Computed values

Q: What does DFT-PBEsol give for B1 MgO?
A: The E_form is -2.79 eV per atom.
When MgO (Fm-3m) is measured, the formation enthalpy is -601.7 kJ/mol (298 K, Kubaschewski thermochemical tables).

Task: estimate the DFT-r2SCAN result for MnTe (space group I-4m2) (at 1.5 GPa).
Answer: magnetic moment per atom 0.00 Bohr magnetons per atom

Q: What does DFT-PBE give for GaCdInO4 (space group R3m)?
A: The calculated minimum direct energy gap is 0.627 eV.

Q: What does PET-OMat-S (machine-learned potential) give for Ga2AlBAs4 (space group R3m)?
A: The elastic tensor component C44 is 38.68 GPa.

Q: What does MACE-MPA-0 (machine-learned potential) give for TiRh2Al (space group P4/mmm) (remark: doubtful: the cell is unstable against strain in DFT)?
A: The elastic tensor component C44 is 79.45 GPa, the isotropic Poisson ratio (VRH) is 0.385, the aggregate compressional wave velocity V_P is 5.584 km s⁻¹, the transverse wave speed c_T in a polycrystalline solid is 2.411 km s⁻¹ and the Θ_D (elastic) is 334.9 K.

Q: What does PET-OMat-S (machine-learned potential) give for ordered Mg1.5Cd1.5As2 (space group P-42m)?
A: The volume per atom is 25.6 A^3/atom.

Q: What does PET-OMat-S (machine-learned potential) give for ZrV2HfSi4 (space group Pmm2) (at 4 GPa)?
A: The volume per atom is 15.3 A^3/atom.

Task: estimate the DFT (LDA) result for Sc2Ge2Te5 (space group P3m1) (remark: doubtful: it includes the strain energy of another functional's geometry).
Answer: energy relative to the P-3m1 ordering with 29% unlike pairs 14.72 meV/atom